hybrid DFT (HSE06) predicts that monoclinic Gd2 Na1 O6 Ru1 (space group P2_1/c) has a calculated smallest valence-to-conduction band separation at the same k-point of 2.81 eV. DFT (r2SCAN) gives siegenite (Ni2CoS4) a reflectivity for light of wavelength 450 nm of 46 %, a reflectivity for light of wavelength 550 nm of 48 %, a reflectivity for light of wavelength 633 nm of 47 % and a reflectivity for light of wavelength 650 nm of 47 %. r²SCAN+U+rVV10 gives monoclinic Cl6 Cu2 Ga1 (space group C2/m) a volume of 24 Å3/atom. r²SCAN+rVV10 predicts that orthorhombic F6 Ir1 (space group Pnma) has a mean atoms-in-molecules (AIM) basin volume for Ir of 9.8 Å^3 and a mean atoms-in-molecules (AIM) basin volume for F of 13.8 Å^3. DFT (r2SCAN) gives trigonal Cr3 Mo2 V4 (space group P-3m1) (remark: metallic, and in good metals electrons carry most of the heat) a K/G of 1.73, a longitudinal acoustic velocity of 5.74 km/s, a transverse sound velocity of 3.28 km/s, a Debye velocity of 3.64 km/s, a T_Debye of 456 K and a minimum phonon thermal conductivity of 1.2 W m-1 K-1. DFT (r2SCAN) predicts that tetragonal Ga1 Ge4 Pd3 Sr2 (space group P-4m2) has a modulus of the gallium nuclear quadrupole coupling e²Qq/h of 16.9 MHz and a highest-frequency Ga NQR line of 8.45 MHz. Measurements on AgGaS2 (I-42d) find a shear modulus of 19 GPa, a Young's modulus of 52 GPa, a Poisson's ratio of 0.37, a density of 4.72 g/cm³ (chalcopyrite, X-ray) and a bulk modulus of 60 GPa (chalcopyrite). DFT (r2SCAN) gives chalcopyrite AgGaS2 a G-modulus of 20.2 GPa, an E of 55.2 GPa, a lateral contraction ratio ν of 0.37, a density of 4.66 g/cm³, a bulk modulus of 68.2 GPa and a universal anisotropy index A^U of 0.72. DFT (r2SCAN) predicts that orthorhombic Ru2 Sc8 Sn1 (space group Imm2) has a Re(ε) at 633 nm of 6.0 and an imaginary part of the dielectric function at 633 nm of 19. r²SCAN+rVV10 gives KCuScSe3 (space group P21/m) a Fermi-level DOS projected onto Cu 3d orbitals (per eV per Cu atom) of 0.67, a Fermi-level DOS projected onto Sc 3d orbitals (per eV per Sc atom) of 0.15 and a Fermi-level DOS projected onto Se 4p orbitals (per eV per Se atom) of 0.59. DFT (r2SCAN) predicts that Gd2TiO5 (space group Pnma) has a G-modulus of 66.4 GPa, an E of 172 GPa, a lateral contraction ratio ν of 0.30, a density of 6.60 g/cm³, a bulk modulus of 141 GPa and a universal anisotropy index A^U of 0.22. DFT (r2SCAN) predicts that monoclinic O8 Pd3 Zn2 (space group C2/m) has a formation energy per atom of -0.8 eV/atom. hybrid DFT (HSE06) gives orthorhombic O7 Sb1 Sc3 (space group Cmcm) a calculated band gap of 5.2 eV. DFT (r2SCAN) gives tetragonal Au1 Pd1 Pt1 Zn1 (space group P4mm) an electric field gradient V_zz at Pd of 2.13 ×10²¹ V/m², a (V_xx − V_yy)/V_zz at the Pd site of 0.00, a modulus of the palladium nuclear quadrupole coupling e²Qq/h of 34.0 MHz, a highest-frequency Pd NQR line of 10.2 MHz, an electric field gradient V_zz at Zn of -0.91 ×10²¹ V/m² and a (V_xx − V_yy)/V_zz at the Zn site of 0.00. When C4H8BF4LiO (P21/c) is measured, the volume is 9.82 Å³/atom (110 K, diffraction). r²SCAN+rVV10 gives monoclinic C4H8BF4LiO (space group P2_1/c) a volume of 9 Å3/atom. DFT (r2SCAN) gives the 237Np Mössbauer spectrum of Cs2PtNpO6 (space group I4/mmm) a chemical isomer shift of neptunium with respect to NpAl2 of -52 mm/s. DFT (r2SCAN) gives MnPd5Al (space group P4/mmm) a calculated band gap of 0.0 eV.